Calculated properties

When Na2PbGeCl6 (space group R3) is calculated with MACE-MPA-0 (machine-learned potential), the elastic modulus C44 is 6.24 GPa, the Poisson's ratio (Voigt–Reuss–Hill average) is 0.240, the longitudinal wave velocity of the polycrystalline aggregate is 2.365 km/s, the isotropic aggregate V_S is 1.383 km/s and the Debye characteristic temperature from elastic data is 148.2 K.
We ran HSE06 hybrid DFT on orthorhombic VW3 (space group Cmmm) and found that its electronic density of states near the Fermi level (within about 0.2 eV) is 0.343 states/eV per atom and its average Fermi velocity is 6.968 10⁵ m/s.
We ran HSE06 hybrid DFT on triclinic AlGa3In2P2As4 (space group P1) and found that its average distance between In and its 4 nearest neighbours is 2.599 angstrom.
We ran HSE06 hybrid DFT on orthorhombic PtSi (+3% isotropic strain within the (100) plane) and found that its volume per atom is 15.4 Å³/atom. When unstrained PtSi (Pnma) is measured, the volume is 14.95 Å³/atom (diffraction).
When powellite (MoCaO4) is calculated with HSE06 hybrid DFT, the calculated band gap E_g is 5.07 eV. In the lab, MoCaO4 (I41/a) shows a band gap of 3.87 eV (powder, optical band gap).
When orthorhombic Sn2Cd2SSe2Te (space group Pmm2) is calculated with DFT-LDA, the electronic density of states near the Fermi level (within about 0.2 eV) is 0.216 states/eV per atom.
We ran r²SCAN+D4 on orthorhombic AgCs2As (space group Cmcm) (remark: doubtful) and found that its CBM effective mass is 0.40 mₑ.
We ran GGA-PBEsol on rhombohedral AgNaCl6 (space group R-3) and found that its ΔE_f is -0.44 eV/atom.